DFT results

Q: What does DFT-r2SCAN give for Al2Ti6As (P-62m)?
A: The phonon-limited resistivity at 300 K is 36.6 μΩ cm.

Q: What does DFT-r2SCAN give for Ga2CdO4 (P-42m) (+2.4% biaxial strain in the (001) plane, other dimensions held)?
A: The static permittivity is 7.7.

Q: What does GW (G0W0@HSE06) give for BiAlBa2O6 (Fm-3m)?
A: The theoretical smallest direct gap is 2.043 eV.

Task: estimate the DFT-r2SCAN result for SnMg2SiN4 (I-4).
Answer: energy of formation -0.89 eV/atom

Q: What does DFT-PBEsol give for SnInCu (P21/m)?
A: The lowest optical phonon at the zone centre (negative if imaginary) is 45.75 cm⁻¹, the electron-phonon coupling constant λ is 0.473 and the electrons' mean free path at 300 K is 10.76 nm.

Q: What does DFT-r2SCAN give for ZnHg4Se4Te (Imm2)?
A: The lowest optical phonon at the zone centre (negative if imaginary) is 13.48 cm⁻¹.

Task: estimate the HSE06+D3(BJ) result for Ga2Te2S3 (C2/m).
Answer: shear modulus (Hill average) 16.61 GPa, Young's modulus (Hill average) 41.63 GPa, highest zone-centre vibration of the computed cell 348.1 cm⁻¹ and Poisson's ratio (Hill average) 0.253

Q: What does SevenNet-0 (machine-learned potential) give for TaBa2O4 (I4/mmm) (at 6 GPa)?
A: The lowest optical phonon at the zone centre (negative if imaginary) is 85.49 cm⁻¹.

Task: estimate the DFT-r2SCAN result for ZnLiCsS2 (I-4m2).
Answer: density 3.865 g/cm³, mean distance to the nearest neighbour 2.647 Å, lattice constant a 4.044 Å, lattice constant c 14.16 Å and mean distance from the S site to its 4 nearest neighbours 2.400 Å

Q: What does DFT-r2SCAN give for MgZnSe2 (P3m1)?
A: The energy of formation is -1.14 eV/atom.

Q: What does SCAN+rVV10 give for Zn3Cd4S7 (R3m) (remark: doubtful: it includes the strain energy of another functional's geometry)?
A: The energy of formation is -0.83 eV/atom.

Task: estimate the DFT-HSE06 result for WTa2HfO10 (P4mm) (+5.4% shear strain between [110] and [001]).
Answer: mean distance to the nearest neighbour 1.842 Å, shortest distance from Ta to its first shell of neighbours 1.802 Å and longest distance from Ta to its first shell of neighbours 1.904 Å

Task: estimate the MACE-MPA-0 (machine-learned potential) result for Ir2CoNi (C2/m) (+1.5% uniaxial strain along [100]).
Answer: lowest optical phonon at the zone centre (negative if imaginary) 95.57 cm⁻¹

Task: estimate the DFT-HSE06 result for YRa2PO6 (Fm-3m) (remark: doubtful).
Answer: hole mass (harmonic mean over directions) 2.326 m_e

Task: estimate the DFT-r2SCAN result for Al3Mo4Ti (I4/mmm).
Answer: theoretical band gap 0.00 eV

Q: What does AM05 give for TiHf3Ba4O12 (Amm2)?
A: The volume is 14.0 Å³/atom.

Q: What does Stillinger-Weber (force field) give for Zn2SSe (P3m1) (+1% biaxial strain in the (0001) plane)?
A: The energy relative to the unstrained cell is 1.811 meV/atom and the mean in-plane stress, positive in tension is 1.378 GPa.

Task: estimate the rVV10 result for TiZrHfS6 (R3).
Answer: hole mass (harmonic mean over directions) 0.620 m_e

Task: estimate the r²SCAN+D3(BJ) result for Li2InGaSe4 (I-4).
Answer: mean electron mass 0.26 m_e

Task: estimate the HSE06+D3(BJ) result for Ga5In3Se5S3 (P3m1).
Answer: lowest optical phonon at the zone centre (negative if imaginary) 15.62 cm⁻¹

Q: What does r²SCAN+SOC give for antiperovskite MgCo3C?
A: The density of states within about 0.2 eV of the Fermi level is 0.644 states/eV per atom, the largest spin moment on one atom is 0.627 μB and the largest orbital moment on one atom, in size is 0.042 μB.

Q: What does DFT-r2SCAN give for ordered Cd0.25Zn0.75S (R3m) (at 3 GPa)?
A: The lowest optical phonon at the zone centre (negative if imaginary) is 37.45 cm⁻¹, the mean electronic relative permittivity is 5.465, the long-wavelength refractive index (mean over directions) is 2.338 and the birefringence (extraordinary less ordinary index) is 0.046.

Q: What does DFT-PBEsol give for MgAg2GeSe2Te2 (C2) (on the lattice of Ag2CdGeSe2Te2)?
A: The lowest optical phonon at the zone centre (negative if imaginary) is 31.47 cm⁻¹.

Task: estimate the DFT-PBEsol result for Zr2SrBaO6 (R3).
Answer: volume 15.3 Å³/atom

Task: estimate the DFT-r2SCAN result for Zn4S3Se (P3m1).
Answer: volume 20.3 Å³/atom

Task: estimate the TPSS result for NbHf3CN3 (P3m1).
Answer: density of states within about 0.2 eV of the Fermi level 0.224 states/eV per atom

Task: estimate the DFT-HSE06 result for AuSrBaAs (F-43m).
Answer: volume 29.9 Å³/atom

Task: estimate the DFT-r2SCAN result for KAsF6 (R-3) (+3% uniaxial strain along [0001]).
Answer: volume 14.1 Å³/atom
As measured, unstrained KAsF6 (R-3) has a volume of 14.17 Å³/atom (291 K, diffraction).

Q: What does DFT-r2SCAN give for CuKS (Pnma) (remark: doubtful)?
A: The hole mass (harmonic mean over directions) is 0.980 m_e.

Task: estimate the DFT-r2SCAN result for AlAgCl3Br (P1) (on the lattice of AgGaCl3Br) (remark: without LO-TO splitting).
Answer: top optical phonon 482 cm-1

Task: estimate the DFT-HSE06 result for Sn4PdCo2 (R-3m).
Answer: density of states within about 0.2 eV of the Fermi level 0.401 states/eV per atom

Q: What does DFT-r2SCAN give for LuSbSe (I4/mmm)?
A: The volume is 24.4 Å³/atom.